With HSE06@PBE, we obtain for Hf₃ZrS₄Se₄ (No. 156) ((0001) biaxial strain, ε∥ = +2.4%, ε⊥ = 0) a calculated VBM–CBM gap of 1.6 eV. With MACE-MPA-0 (machine-learned potential), we obtain for rhombohedral LiNbO₃ (No. 161) an energy per atom referenced to the R-3c structure of -33.91 meV per atom. Calculations on Rb₂SnO₂ (No. 19) with DFT (r2SCAN) yield a lowest optical-branch frequency at the BZ center (negative for an imaginary mode) of 31.42 cm-1. With DFT (r2SCAN), we obtain for Ge₆SSe₃Te₂ (No. 12) (4.5 GPa) a dilatation ΔV/V of -6.982 %. Calculations on Ga₄TeSeS₂ (No. 156) ((0001) biaxial strain, ε∥ = +1.5%, ε⊥ = 0) with HSE06@PBE yield a calculated VBM–CBM gap of 0.9 eV. Calculations on CuPF₄ (No. 65) (12 GPa) with RPBE yield a DOS within ~0.2 eV of EF of 0.506 states/eV per atom and a largest single-site spin moment (m_max) of 0.185 μ_B. Calculations on Cs₆VSiF₁₄ (No. 65) with DFT (r2SCAN) yield a largest single-site spin moment (m_max) of 0.960 μ_B. Calculations on Co₃GeSi₄ (No. 146) with DFT (LDA) yield an atomic volume of 12 Å3/atom. Calculations on ScNbGa₂ (No. 123) with rSCAN yield a DOS within ~0.2 eV of EF of 0.602 states/eV per atom and a ⟨vF⟩ of 2.996 10⁵ m/s. Calculations on InGaAsSb (R3m) with MACE-MPA-0 (machine-learned potential) yield a ΔEf of -0.1 eV/atom. Calculations on Cs5RbF6 (P-3m1) with SevenNet-0 (machine-learned potential) yield a ΔEf of -2.6 eV/atom. With PET-MAD-S 1.6 (machine-learned potential), we obtain for AuSn₂ (No. 225) (remark: without LO-TO splitting) a highest optical phonon frequency at Γ of 111 cm-1. Calculations on GeSi₃C₄ (No. 156) (under biaxial strain of +0.75% in the (0001) plane) with DFT-PBEsol yield a strain perpendicular to the (0001) plane of -0.162 %. With SCAN, we obtain for Li2HfCoP2 (P-4m2) a net magnetization of 0.2 Bohr magnetons per atom. Calculations on Ga4PSb3 (Amm2) with hybrid DFT (HSE06) (remark: doubtful: the step to a band edge, which was taken from another method's bands, may not hold here) yield a calculated VBM–CBM gap of 0.0 eV. With PET-MAD-S 1.6 (machine-learned potential), we obtain for NbMo₄ (No. 69) a lowest optical-branch frequency at the BZ center (negative for an imaginary mode) of 82.45 cm-1. Calculations on rock-salt CsCl (6 GPa) with DFT (r2SCAN) (remark: doubtful) yield a calculated VBM–CBM gap of 5.3 eV. As measured, CsCl (CsCl type, Pm-3m) at ambient pressure has a band gap of 8.3 eV (mostly low-temperature values). Calculations on MoWTe₄ (No. 12) (under uniaxial strain of -0.5% in the [010] direction) with rVV10 yield a maximum distance from Mo to its first-shell neighbors of 2.770 Å. Calculations on Pb₂RuNbO₆ (No. 87) with DFT-PBEsol yield a ρ_calc of 9.317 g/cm3, an average nearest-neighbour interatomic distance of 2.124 Å, a unit-cell parameter a of 5.608 Å, a lattice constant c of 7.984 Å and a mean Nb-site bond distance (CN = 6) of 1.988 Å. Calculations on L21 Ni₂ZnGe with MACE-MPA-0 (machine-learned potential) yield a Hill shear modulus of 18.99 GPa, a Hill-averaged Young's modulus of 54.59 GPa, a single-crystal elastic constant C11 of 146.6 GPa, a single-crystal elastic constant C12 of 144.3 GPa, a single-crystal elastic constant C44 of 57.96 GPa and a Poisson's ratio (Voigt–Reuss–Hill average) of 0.437. With HSEsol, we obtain for zinc-blende InP (F-43m) a calculated lowest direct band-gap energy E_dir of 1.288 eV. As measured, it has a band gap of 1.42 eV (Varshni fit to 0 K). With DFT-PBEsol, we obtain for Cs₂AgCoF₆ (No. 225) a ρ_calc of 5.527 g/cm3, an average nearest-neighbour interatomic distance of 2.222 Å, a unit-cell parameter a of 8.693 Å and a mean Cs-site bond distance (CN = 12) of 3.081 Å. With hybrid DFT (HSE06), we obtain for Sn (No. 227) (8 GPa) a calculated VBM–CBM gap of 0.7 eV. Experimentally, Sn (Fd-3m) at ambient pressure has a band gap of 0 eV (at an unstated temperature). With optB88-vdW, we obtain for TlSe-type TlInSe₂ a lowest optical-branch frequency at the BZ center (negative for an imaginary mode) of 15.08 cm-1.